DFT results

Within r2SCAN, Mg2CdSn2Te5 (space group R3m) (constrained to the Mg2CdZn2Te5 lattice) (remark: without LO-TO splitting) is found to have a highest phonon wavenumber at q = 0 (without LO–TO splitting) of 332 cm-1.
Within PBEsol, Ca2GeO4 (space group Ama2) (remark: without LO-TO splitting) is found to have a highest phonon wavenumber at q = 0 (without LO–TO splitting) of 728 cm-1.
Nb2Cu (space group P2_1/m) was studied in PET-MAD-S 1.6 (machine-learned potential) (remark: without LO-TO splitting), where its highest phonon wavenumber at q = 0 (without LO–TO splitting) equals 227 cm-1.
Fe3Co4Ga (space group P4/mmm) was studied in SevenNet-0 (machine-learned potential) (remark: without LO-TO splitting), where its highest phonon wavenumber at q = 0 (without LO–TO splitting) equals 247 cm-1.
Within r2SCAN, AgCuIn2Te4 (space group I-4) (at 2 GPa) (remark: without LO-TO splitting) is found to have a highest phonon wavenumber at q = 0 (without LO–TO splitting) of 182 cm-1.
Ba3OS2 (space group P-3m1) was studied in r2SCAN (remark: without LO-TO splitting), where its highest phonon wavenumber at q = 0 (without LO–TO splitting) equals 299 cm-1.
Within PET-OMat-S (machine-learned potential), Pd2CuAl3 (space group P4/mmm) (remark: without LO-TO splitting) is found to have a highest phonon wavenumber at q = 0 (without LO–TO splitting) of 306 cm-1.
Nb3AsN (space group Pm-3m) was studied in MACE-MPA-0 (machine-learned potential) (remark: without LO-TO splitting), where its highest phonon wavenumber at q = 0 (without LO–TO splitting) equals 562 cm-1.
W2IrPt (space group Pmm2) was studied in PBEsol (remark: without LO-TO splitting), where its highest phonon wavenumber at q = 0 (without LO–TO splitting) equals 192 cm-1.
Within SevenNet-0 (machine-learned potential), LuRhF6 (space group R-3) (remark: without LO-TO splitting) is found to have a highest phonon wavenumber at q = 0 (without LO–TO splitting) of 562 cm-1.
Within r2SCAN, MnP-type platinum monosilicide (uniaxial [001] strain of +2%) (remark: without LO-TO splitting) is found to have a highest phonon wavenumber at q = 0 (without LO–TO splitting) of 405 cm-1.
Within r²SCAN+D3(BJ), orthorhombic SiS2 (space group Ibam) (remark: without LO-TO splitting) is found to have a highest phonon wavenumber at q = 0 (without LO–TO splitting) of 626 cm-1. Experiment gives SiS2 (Ibam) a highest zone-centre phonon of 630 cm⁻¹ (bulk chain structure of edge-sharing tetrahedra, Raman).
GaAlO3 (space group P2_1/m) (constrained to the ScAlO3 lattice) was studied in HSE06 (remark: without LO-TO splitting), where its highest phonon wavenumber at q = 0 (without LO–TO splitting) equals 751 cm-1.
ordered Hf0.5Ti0.5Au (space group P4mm) (at 2.5 GPa) was studied in PBEsol (remark: without LO-TO splitting), where its highest phonon wavenumber at q = 0 (without LO–TO splitting) equals 261 cm-1.
Within PBEsol, MnIr7 (space group Fm-3m) (remark: not the ground state; without LO-TO splitting) is found to have a highest phonon wavenumber at q = 0 (without LO–TO splitting) of 220 cm-1.
Within r²SCAN+rVV10, ordered Sn0.5Ge0.5O (space group P4mm) (remark: without LO-TO splitting) is found to have a highest phonon wavenumber at q = 0 (without LO–TO splitting) of 500 cm-1.
Within r2SCAN, RuPSe (space group P2_1/c) (remark: without LO-TO splitting) is found to have a highest phonon wavenumber at q = 0 (without LO–TO splitting) of 382 cm-1.
Cs2AgAs (space group Cmcm) was studied in r2SCAN (remark: without LO-TO splitting), where its highest phonon wavenumber at q = 0 (without LO–TO splitting) equals 213 cm-1.
BaSrScNbO6 (space group Cm) was studied in r2SCAN (remark: without LO-TO splitting), where its highest phonon wavenumber at q = 0 (without LO–TO splitting) equals 810 cm-1.
Within PBEsol, Hg6STe5 (space group C222) (remark: without LO-TO splitting) is found to have a highest phonon wavenumber at q = 0 (without LO–TO splitting) of 228 cm-1.
Within HSE06, Cs2KCuF6 double perovskite (remark: without LO-TO splitting) is found to have a highest phonon wavenumber at q = 0 (without LO–TO splitting) of 493 cm-1.
BaB2SnO6 (space group R-3) (-1.5% (0001) biaxial strain) was studied in PBEsol (remark: without LO-TO splitting), where its highest phonon wavenumber at q = 0 (without LO–TO splitting) equals 1237 cm-1.
AgCuTl2S4 (space group I-42m) was studied in SevenNet-l3i5 (machine-learned potential) (remark: without LO-TO splitting), where its highest phonon wavenumber at q = 0 (without LO–TO splitting) equals 267 cm-1.
Within rVV10, Re3S5Se (space group P3m1) (remark: without LO-TO splitting) is found to have a highest phonon wavenumber at q = 0 (without LO–TO splitting) of 355 cm-1.
MoAu8 (space group I4/mmm) was studied in EAM (force field) (remark: without LO-TO splitting), where its highest phonon wavenumber at q = 0 (without LO–TO splitting) equals 142 cm-1.
Within PBEsol, HfSi2C3 (space group Pmm2) (remark: without LO-TO splitting) is found to have a highest phonon wavenumber at q = 0 (without LO–TO splitting) of 811 cm-1.
Li5AgCu4 (space group Cmmm) (uniaxial [100] strain of -0.75%) was studied in MACE-MPA-0 (machine-learned potential) (remark: without LO-TO splitting), where its highest phonon wavenumber at q = 0 (without LO–TO splitting) equals 408 cm-1.
ZnTe (zinc telluride) (space group P6_422) (uniaxial [0001] strain of +0.75%) was studied in WC (remark: without LO-TO splitting), where its highest phonon wavenumber at q = 0 (without LO–TO splitting) equals 200 cm-1. Experiment gives unstrained ZnTe (F-43m) a highest zone-centre phonon of 176.8 cm⁻¹ (inelastic neutron scattering at room temperature).
BaLa2Ru (space group R3m) was studied in PBEsol (remark: without LO-TO splitting), where its highest phonon wavenumber at q = 0 (without LO–TO splitting) equals 135 cm-1.
Within r2SCAN, ordered SnS0.4Te0.6 (space group Cm) (-2% (001) biaxial strain) (remark: without LO-TO splitting) is found to have a highest phonon wavenumber at q = 0 (without LO–TO splitting) of 221 cm-1.
CuAgAl2C2O2Cl8 (space group P1) (uniaxial [010] strain of -1.5%) was studied in rVV10 (remark: without LO-TO splitting), where its highest phonon wavenumber at q = 0 (without LO–TO splitting) equals 2111 cm-1.
Within HSE06, K2Na2TiTe4 (space group C222) (-2% (100) biaxial strain) (remark: without LO-TO splitting) is found to have a highest phonon wavenumber at q = 0 (without LO–TO splitting) of 294 cm-1.